Computed values

Within GGA-PBE, a sheet of HfSn2S4Se2 (-1.2% biaxial strain in its plane) is found to have an elastic strain energy of 3.128 meV/atom and a mean in-plane 2D stress (positive = tensile) of -1.011 N/m.
AuAgSn₂ (P3̄m1, trigonal) was studied in LDA, where its atomic volume equals 21.9 Å3/atom.
Within PBE+D3(BJ), VPt2Se6 (C2/m) is found to have a unit-cell parameter a of 19.06 Å, a lattice parameter b of 3.658 Å, a unit cell dimension c of 5.173 Å, a ρ of 8.424 g/cm^3, an average nearest-neighbor distance ⟨dNN⟩ of 2.515 Å and a β (conventional cell) of 90.29 degrees.
Hf2GeO6 (P-3m1) was studied in GGA-PBEsol (remark: without LO-TO splitting), where its ω_max(Γ) equals 591 cm⁻¹.
PdTaNbSe₆ (Cm, monoclinic) (biaxial ε∥ = -1.5%, (001) plane) was studied in rVV10, where its atomic volume equals 22.5 Å3/atom.
AlB2-type zirconium diboride was studied in GGA-PBEsol, where its elastic stiffness c33 equals 453.6 GPa, its elastic stiffness c44 equals 266.2 GPa, its Hill-averaged Poisson ratio equals 0.134, its longitudinal sound speed in the polycrystalline material equals 9.632 km s⁻¹, its polycrystalline shear wave velocity equals 6.262 km s⁻¹ and its elastic Debye temperature θD equals 946.1 K. In experiments on it, the C33 is 436.1 GPa (single crystal, 300 K), the C44 is 247.5 GPa (single crystal, 300 K), the Poisson's ratio is 0.15 (hexagonal) and the Debye temperature is 585 K.
Within LDA+U, Ni₂HfTiO₆ (R3, rhombohedral) is found to have a net magnetization of 0.40 μ_B/atom.
Ti₃TaCo₁₂ (R3̄m, rhombohedral) (biaxial ε∥ = +1.2%, (0001) plane) was studied in MACE-MPA-0 (machine-learned potential), where its elastic strain energy equals 4.345 meV/atom and its mean in-plane stress σ∥ (positive = tensile) equals 4.809 GPa.
ordered Ta₀.₅Nb₀.₅N (Imm2, orthorhombic) (under biaxial strain of +3% in the (001) plane, other dimensions fixed) was studied in LDA, where its calculated lowest direct band-gap energy E_dir equals 0.424 eV.
Within GGA-PBEsol, ordered Sc₀.₁₂₅Al₀.₈₇₅N (Cm, monoclinic) ([100]–[001] shear strain: +4.5%) is found to have an electron effective mass m* of 0.31 m0.
Within GGA-PBEsol, Sr₂HfSnO₆ (P4/mbm, tetragonal) is found to have an energy relative to the I4/m ordering of 7.392 meV/atom.
Al₆N₅P (Cm, monoclinic) was studied in SevenNet-0 (machine-learned potential), where its bulk modulus B0 equals 152 GPa.